When RbCuMnN2 (P-4m2, tetragonal) (constrained to the RbCuTaN2 lattice) is calculated with DFT-PBE, the DOS near E_F (about ±0.2 eV) is 0.388 states/eV per atom, the spin polarization near E_F is 90.78 % and the maximum local spin moment is 3.220 Bohr magnetons.
We ran DFT-PBE on Li2MnCr3O8 (P63mc, hexagonal) and found that its E_form is -1.98 eV atom⁻¹.
When ScB2N3 (R-3c, rhombohedral) (constrained to the AlB2N3 lattice) is calculated with rev-vdW-DF2 (remark: without LO-TO splitting), the highest-frequency Γ mode without LO–TO splitting is 1440 cm-1.
We ran DFT-r2SCAN on CdZnO2 (P3m1, trigonal) and found that its orientationally averaged effective hole mass (harmonic average) is 0.303 m_e.
When MnSe (F-43m) (spins alternating (001) planes) is calculated with AM05, the net magnetic moment μ is 0.00 μB/atom.
When FePt4Co3 (P-4m2, tetragonal) (biaxial ε_∥ = +0.75%, (001) plane) is calculated with MACE-MPA-0 (machine-learned potential), the E_strained − E_unstrained is 1.372 meV per atom and the average in-plane stress (σ_xx + σ_yy)/2 (tensile > 0) is 2.099 GPa.
As measured, TiSb (P63/mmc) has a volume of 22.91 Å³/atom (diffraction). When NiAs-type TiSb (P63/mmc, hexagonal) is calculated with DFT (LDA), the mean atomic volume is 21.0 Å3/atom.
When GaB2N2As (Cm, monoclinic) (biaxial ε_∥ = +1.2%, (001) plane) is calculated with optB88-vdW, the calculated E_g^dir is 1.183 eV.
We ran PET-OMat-S (machine-learned potential) on NaCrMn3O8 (P-1, triclinic) (remark: without LO-TO splitting) and found that its highest-frequency Γ mode without LO–TO splitting is 595 cm-1.
When Sr2RuSnO6 (P4/mmm, tetragonal) is calculated with SevenNet-l3i5 (machine-learned potential), the E_form is -1.93 eV atom⁻¹.
We ran GLLB-SC on Ga2PAs (P3m1, trigonal) (biaxial ε_∥ = +1.5%, (0001) plane) and found that its orientationally averaged effective hole mass (harmonic average) is 0.172 m_e.
We ran SevenNet-l3i5 (machine-learned potential) on Zr2Ti3N5 (C2/m, monoclinic) (under uniaxial strain of +2.4% in the [001] direction) and found that its E_strained − E_unstrained is 5.601 meV per atom and its uniaxial stress (+ tensile, − compressive) is 7.028 GPa.
When NaLi2F3 (I4/mmm, tetragonal) is calculated with DFT-PBE, the mean atomic volume is 10.2 Å3/atom.
Measurements on TiO2 (I41/amd) find an electronic permittivity of 6.25 (anatase, at 600 nm), a refractive index of 2.5612 (anatase, at 589.3 nm) and a size of the birefringence of 0.073 (anatase, at 589 nm). We ran DFT-PBE on anatase TiO2 and found that its lowest zone-center optical phonon frequency (negative if imaginary) is 118.2 cm-1, its mean clamped-ion dielectric constant is 6.715, its n_avg (long-wavelength limit, mean over directions) is 2.591 and its n_e − n_o is -0.106.
We ran GLLB-SC on a 2D slab of HfS2 (uniaxial ε = +2% along the shortest lattice translation) and found that its calculated energy band gap is 2.34 eV.
We ran DFT-r2SCAN on Ti2VWSi8 (C222, orthorhombic) (biaxial ε_∥ = -2%, (001) plane) and found that its DOS near E_F (about ±0.4 eV) is 0.323 states/eV per atom and its average in-plane stress (σ_xx + σ_yy)/2 (tensile > 0) is -9.505 GPa.
When LaRhSi3 (I4mm) is calculated with RPBE, the E_form is -0.79 eV atom⁻¹.
We ran DFT-PBEsol on Zr2TiN3 (P-3m1, trigonal) ((0001) in-plane biaxial strain of -1.5%, no out-of-plane cell relaxation) and found that its calculated energy band gap is 0.00 eV.
We ran DFT-PBEsol on AgCo2AlO4 (C2/m) and found that its DOS near E_F (about ±0.2 eV) is 0.332 states/eV per atom.
When IrCo2Ni (P3m1, trigonal) (under uniaxial strain of +1% in the [1-100] direction) is calculated with DFT-PBE, the net magnetic moment μ is 1.07 μB/atom.
When SbGaSe2Te (R3m, rhombohedral) is calculated with PBE+D3(BJ), the mean atomic volume is 25.6 Å3/atom.
When Hf2ZrNbN4 (Cmmm, orthorhombic) is calculated with DFT-r2SCAN, the distance from N to its farthest first-shell neighbor is 2.266 Å.
In experiments on PbTe (Fm-3m), the band gap is 0.31 eV (direct). When rock-salt PbTe (Fm-3m, cubic) is calculated with DFT-HSE06, the calculated energy band gap is 1.21 eV.
When Ga4Al2P5As (Pmm2, orthorhombic) is calculated with PBE0@PBE, the calculated E_g^dir is 2.893 eV.
We ran LAK on SrHfO3 (Imma, orthorhombic) (remark: doubtful) and found that its orientationally averaged effective hole mass (harmonic average) is 2.200 m_e.
Measurements on Au (Fm-3m) find a = 4.079 Å (cubic, 300 K) and a density of 19.32 g/cm³ (cast). When Au is calculated with DFT-PBEsol, the unit cell dimension a is 4.103 Å, the volumetric mass density is 18.94 g/cm3 and the mean NN distance is 2.901 Å.
When Al3B3N4P2 (Amm2) is calculated with PBE+D3(BJ), the mean atomic volume is 13.5 Å3/atom.
We ran GW (G0W0 from PBEsol) on WMoS3Se (P3m1, trigonal) ((0001) in-plane biaxial strain of -4.5%, no out-of-plane cell relaxation) and found that its calculated energy band gap is 1.19 eV.
We ran DFT-PBEsol on Mg3SeTe2 (P3m1, trigonal) and found that its volumetric mass density is 3.653 g/cm3, its mean NN distance is 2.676 Å, its unit cell dimension a is 4.431 Å, its lattice constant c is 10.88 Å and its Mg-site bond length averaged over the 4 nearest neighbours is 2.719 Å.
We ran MACE-MPA-0 (machine-learned potential) on Ni3Cu3Sn2 (Amm2, orthorhombic) (biaxial ε_∥ = +1.2%, (001) plane) and found that its mean atomic volume is 13.8 Å3/atom.
We ran HSE06@PBE on Ga2BAl3N6 (P31m, trigonal) (biaxial ε_∥ = -2%, (0001) plane) and found that its calculated E_g^dir is 5.022 eV.
We ran MACE-MPA-0 (machine-learned potential) on Ge3Si (C2/m, monoclinic) (under uniaxial strain of +2% in the [001] direction) and found that its E_strained − E_unstrained is 3.194 meV per atom and its uniaxial stress (+ tensile, − compressive) is 2.261 GPa.